{"formula": "rhombohedral MgZn3SnO6", "sg": "R3m", "xc": "GGA-PBE", "cell parameter a [Å]": 3.383, "lattice parameter c [Å]": 40.99, "crystal density [g/cc]": 5.335, "nearest-neighbor distance averaged over all atoms [Å]": 2.023, "shortest Zn–neighbor distance in the first coordination shell [Å]": 2.009, "first-shell Zn bond distance (max.) [Å]": 2.291}
{"formula": "rhombohedral Si2CGe", "sg": "R3m", "case": "+1% equibiaxial strain in (0001)", "xc": "GGA-PBE", "cell parameter a [Å]": 3.493, "lattice parameter c [Å]": 17.77, "crystal density [g/cc]": 3.736, "nearest-neighbor distance averaged over all atoms [Å]": 2.051, "shortest C–neighbor distance in the first coordination shell [Å]": 1.915, "first-shell C bond distance (max.) [Å]": 2.088}
{"formula": "Hf2Ti2CN3", "sg": "Pmm2", "xc": "GGA-PBE", "cell parameter a [Å]": 3.136, "lattice parameter b [Å]": 4.454, "lattice parameter c [Å]": 6.251, "crystal density [g/cc]": 9.639, "nearest-neighbor distance averaged over all atoms [Å]": 2.185, "shortest N–neighbor distance in the first coordination shell [Å]": 2.133}
{"formula": "rhombohedral GeSb2S4", "sg": "R-3m", "case": "-1% equibiaxial strain in (0001)", "xc": "r2SCAN+rVV10", "cell parameter a [Å]": 3.417, "lattice parameter c [Å]": 46.42, "crystal density [g/cc]": 4.717, "nearest-neighbor distance averaged over all atoms [Å]": 2.512, "shortest Ge–neighbor distance in the first coordination shell [Å]": 2.409, "first-shell Ge bond distance (max.) [Å]": 2.409}
{"formula": "YLuTa2O8", "sg": "C2", "case": "-1.2% biaxial strain in the (001) plane", "xc": "r²SCAN", "cell parameter a [Å]": 6.883, "lattice parameter b [Å]": 10.78, "lattice parameter c [Å]": 5.053, "crystal density [g/cc]": 8.735, "nearest-neighbor distance averaged over all atoms [Å]": 1.962, "shortest Y–neighbor distance in the first coordination shell [Å]": 2.274}
{"formula": "rhombohedral Na2Nb3S6", "sg": "R32", "case": "-1% strain applied along the [0001] axis", "xc": "GGA-PBEsol", "cell parameter a [Å]": 5.797, "lattice parameter c [Å]": 42.74, "crystal density [g/cc]": 4.141, "nearest-neighbor distance averaged over all atoms [Å]": 2.524, "shortest Nb–neighbor distance in the first coordination shell [Å]": 2.460, "first-shell Nb bond distance (max.) [Å]": 2.476}
{"formula": "trigonal Al5GaP6", "sg": "P31m", "case": "+0.8% equibiaxial strain in (0001)", "xc": "GGA-PBE", "cell parameter a [Å]": 6.786, "lattice parameter c [Å]": 6.362, "crystal density [g/cc]": 2.555, "nearest-neighbor distance averaged over all atoms [Å]": 2.393, "shortest P–neighbor distance in the first coordination shell [Å]": 2.392, "first-shell P bond distance (max.) [Å]": 2.401}
{"formula": "WMoTe4", "case": "two-dimensional (2D) nanosheet, +6% uniaxial strain along the shortest lattice vector", "xc": "GGA-PBE", "cell parameter a [Å]": 3.760, "lattice parameter b [Å]": 6.054, "nearest-neighbor distance averaged over all atoms [Å]": 2.717, "thickness t measured between outermost atomic centres [Å]": 3.555, "shortest Te–neighbor distance in the first coordination shell [Å]": 2.716, "first-shell Te bond distance (max.) [Å]": 2.765}
{"formula": "trigonal SnSi2CGe2", "sg": "P3m1", "xc": "GGA-PBE", "cell parameter a [Å]": 3.816, "lattice parameter c [Å]": 19.19, "crystal density [g/cc]": 4.559, "nearest-neighbor distance averaged over all atoms [Å]": 2.257}
{"formula": "monoclinic SnSiO4", "sg": "P2_1", "case": "+1.6% equibiaxial strain in (100)", "xc": "GGA-PBE", "cell parameter a [Å]": 7.489, "lattice parameter b [Å]": 7.708, "lattice parameter c [Å]": 7.719, "crystal density [g/cc]": 3.142, "nearest-neighbor distance averaged over all atoms [Å]": 1.744, "shortest Si–neighbor distance in the first coordination shell [Å]": 1.629}
{"formula": "CrAsS4", "case": "two-dimensional (2D) nanosheet", "xc": "r²SCAN", "remark": "not the ground state", "cell parameter a [Å]": 7.293, "lattice parameter b [Å]": 11.30, "nearest-neighbor distance averaged over all atoms [Å]": 2.213, "thickness t measured between outermost atomic centres [Å]": 3.667, "shortest S–neighbor distance in the first coordination shell [Å]": 2.145, "first-shell S bond distance (max.) [Å]": 2.459}
{"formula": "β-GaS", "sg": "P6_3/mmc", "case": "-1.5% strain applied along the [1-100] axis", "xc": "PBE+D3(BJ)", "cell parameter a [Å]": 3.550, "lattice parameter c [Å]": 15.47, "crystal density [g/cc]": 3.967, "nearest-neighbor distance averaged over all atoms [Å]": 2.329, "shortest S–neighbor distance in the first coordination shell [Å]": 2.329, "first-shell S bond distance (max.) [Å]": 2.338, "lab value": "unstrained GaS (GaS type, P63/mmc): a = 3.585 Å; unstrained GaS (P63/mmc): density 3.86 g/cm³ (298 K)"}
{"formula": "VNiCu", "sg": "Imm2", "case": "+1.5% uniaxial strain along [001]", "xc": "GGA-PBEsol", "cell parameter a [Å]": 2.509, "lattice parameter b [Å]": 3.587, "lattice parameter c [Å]": 7.632, "crystal density [g/cc]": 8.374, "nearest-neighbor distance averaged over all atoms [Å]": 2.505, "shortest Ni–neighbor distance in the first coordination shell [Å]": 2.509}
{"formula": "rhombohedral YIn2AlO6", "sg": "R3", "xc": "r²SCAN", "cell parameter a [Å]": 5.387, "lattice parameter c [Å]": 14.38, "crystal density [g/cc]": 6.085, "nearest-neighbor distance averaged over all atoms [Å]": 2.008, "shortest In–neighbor distance in the first coordination shell [Å]": 2.109, "first-shell In bond distance (max.) [Å]": 2.298}
{"formula": "rhombohedral CdInAlO4", "sg": "R3m", "xc": "GGA-PBEsol", "cell parameter a [Å]": 3.321, "lattice parameter c [Å]": 27.00, "crystal density [g/cc]": 6.149, "nearest-neighbor distance averaged over all atoms [Å]": 1.997, "shortest In–neighbor distance in the first coordination shell [Å]": 2.173, "first-shell In bond distance (max.) [Å]": 2.211}
{"formula": "trigonal TaMoS3Se", "sg": "P3m1", "case": "+0.5% equibiaxial strain in (0001)", "xc": "r2SCAN+D3(BJ)", "cell parameter a [Å]": 3.298, "lattice parameter c [Å]": 12.39, "crystal density [g/cc]": 6.433, "nearest-neighbor distance averaged over all atoms [Å]": 2.459, "shortest S–neighbor distance in the first coordination shell [Å]": 2.420, "first-shell S bond distance (max.) [Å]": 2.462}
{"formula": "rutile MnF2", "sg": "P4_2/mnm", "xc": "r²SCAN", "cell parameter a [Å]": 4.867, "lattice parameter c [Å]": 3.294, "crystal density [g/cc]": 3.956, "nearest-neighbor distance averaged over all atoms [Å]": 2.091, "lab value": "a = 4.875, c = 3.291 Å (rutile), density 3.891 g/cm³ (298 K)"}
{"formula": "MnGeO3", "sg": "R3c", "case": "at 10 GPa", "xc": "r²SCAN", "remark": "not the ground state", "cell parameter a [Å]": 5.084, "lattice parameter c [Å]": 12.70, "crystal density [g/cc]": 6.156, "nearest-neighbor distance averaged over all atoms [Å]": 1.896, "shortest Ge–neighbor distance in the first coordination shell [Å]": 1.858, "first-shell Ge bond distance (max.) [Å]": 1.912, "lab value": "MnGeO3 (orthopyroxene (enstatite type), Pbca) at ambient pressure: density 4.777 g/cm³ (X-ray lattice constants)"}
{"formula": "monoclinic InGaScAlO6", "sg": "Cm", "xc": "GGA-PBEsol", "cell parameter a [Å]": 11.76, "lattice parameter b [Å]": 3.101, "lattice parameter c [Å]": 6.463, "crystal density [g/cc]": 5.186, "nearest-neighbor distance averaged over all atoms [Å]": 1.918, "angle β between the conventional lattice vectors a and c [degrees]": 106.8}
{"formula": "tetragonal Re3MoO12", "sg": "P4/mmm", "xc": "GGA-PBEsol", "cell parameter a [Å]": 5.334}
{"formula": "trigonal SnPtS3Se", "sg": "P3m1", "case": "+0.8% equibiaxial strain in (0001)", "xc": "PBE+D3(BJ)", "cell parameter a [Å]": 3.674, "lattice parameter c [Å]": 10.92, "crystal density [g/cc]": 6.361, "nearest-neighbor distance averaged over all atoms [Å]": 2.518, "shortest Pt–neighbor distance in the first coordination shell [Å]": 2.417, "first-shell Pt bond distance (max.) [Å]": 2.422}
{"formula": "hexagonal Zn5C2Te", "sg": "P-62m", "case": "-1% equibiaxial strain in (0001)", "xc": "GGA-PBE", "cell parameter a [Å]": 6.321, "lattice parameter c [Å]": 3.882, "crystal density [g/cc]": 5.916, "nearest-neighbor distance averaged over all atoms [Å]": 2.109, "shortest Zn–neighbor distance in the first coordination shell [Å]": 1.941, "first-shell Zn bond distance (max.) [Å]": 2.055}
{"formula": "ZnSnO2", "sg": "P4mm", "case": "at 2 GPa", "xc": "PBE+D3(BJ)", "cell parameter a [Å]": 3.850, "lattice parameter c [Å]": 4.184, "crystal density [g/cc]": 5.785, "nearest-neighbor distance averaged over all atoms [Å]": 2.063, "shortest O–neighbor distance in the first coordination shell [Å]": 2.012, "first-shell O bond distance (max.) [Å]": 2.217}
{"formula": "monoclinic In5Ga3Te3Se5", "sg": "Cm", "case": "-2% strain applied along the [010] axis", "xc": "PBE+D3(BJ)", "cell parameter a [Å]": 34.10, "lattice parameter b [Å]": 3.967, "lattice parameter c [Å]": 7.075, "crystal density [g/cc]": 5.524, "nearest-neighbor distance averaged over all atoms [Å]": 2.609, "shortest Te–neighbor distance in the first coordination shell [Å]": 2.657}
{"formula": "spinel MnO2", "xc": "GGA-PBE", "cell parameter a [Å]": 8.137, "crystal density [g/cc]": 4.288, "nearest-neighbor distance averaged over all atoms [Å]": 1.921, "shortest Mn nearest-neighbor distance [Å]": 1.921, "lab value": "a = 8.04 Å (λ (spinel)); MnO2 (phase not stated): density 5.08 g/cm³"}
{"formula": "orthorhombic RuCo2NiSi8", "sg": "Cmmm", "case": "-2% equibiaxial strain in (001)", "xc": "GGA-PBEsol", "cell parameter a [Å]": 7.460, "lattice parameter b [Å]": 10.78, "lattice parameter c [Å]": 3.872, "crystal density [g/cc]": 5.357, "nearest-neighbor distance averaged over all atoms [Å]": 2.302, "shortest Co–neighbor distance in the first coordination shell [Å]": 2.266}
{"formula": "CdSeO4", "sg": "Cmcm", "case": "+0.75% uniaxial strain along [100]", "xc": "GGA-PBE", "cell parameter a [Å]": 5.736, "lattice parameter b [Å]": 8.661, "lattice parameter c [Å]": 7.342, "crystal density [g/cc]": 4.650, "nearest-neighbor distance averaged over all atoms [Å]": 1.767, "shortest Cd–neighbor distance in the first coordination shell [Å]": 2.256}
{"formula": "trigonal InAlN2", "sg": "P3m1", "case": "+3% equibiaxial strain in (0001)", "xc": "GGA-PBEsol", "cell parameter a [Å]": 3.415, "lattice parameter c [Å]": 10.62, "crystal density [g/cc]": 5.256, "nearest-neighbor distance averaged over all atoms [Å]": 1.987, "shortest In–neighbor distance in the first coordination shell [Å]": 2.111, "first-shell In bond distance (max.) [Å]": 2.202}
{"formula": "rhombohedral IrCoSi4", "sg": "R-3m", "case": "external pressure of 1.5 GPa", "xc": "r²SCAN", "cell parameter a [Å]": 3.844, "lattice parameter c [Å]": 19.32, "crystal density [g/cc]": 7.326, "nearest-neighbor distance averaged over all atoms [Å]": 2.305, "average distance from the Ir site to its 8 nearest neighbors [Å]": 2.442}
{"formula": "Na8Cu3V2O10", "sg": "Cm", "xc": "PBE+U", "cell parameter a [Å]": 9.264, "lattice parameter b [Å]": 14.02, "lattice parameter c [Å]": 5.655, "angle β between the conventional lattice vectors a and c [degrees]": 114.0}
{"formula": "CuZr", "sg": "Pm-3m", "case": "+1.5% biaxial strain in the (111) plane", "xc": "GGA-PBE", "cell parameter a [Å]": 3.289, "crystal density [g/cc]": 7.228, "nearest-neighbor distance averaged over all atoms [Å]": 2.794, "shortest Zr–neighbor distance in the first coordination shell [Å]": 2.794, "first-shell Zr bond distance (max.) [Å]": 2.866, "lattice strain Δd/d_0 of the (111) planes [%]": -1.341, "lab value": "unstrained CuZr (amorphous): density 7.3 g/cm³ (metallic glass); unstrained CuZr (Pm-3m): a = 3.262 Å (experimental value quoted from Pearson's handbook)"}
{"formula": "Na2FBr", "sg": "Pmmn", "case": "-1.6% biaxial strain in the (100) plane", "xc": "GGA-PBE", "cell parameter a [Å]": 3.710, "lattice parameter b [Å]": 5.592, "lattice parameter c [Å]": 7.625, "crystal density [g/cc]": 3.042, "nearest-neighbor distance averaged over all atoms [Å]": 2.495, "shortest Na–neighbor distance in the first coordination shell [Å]": 2.341}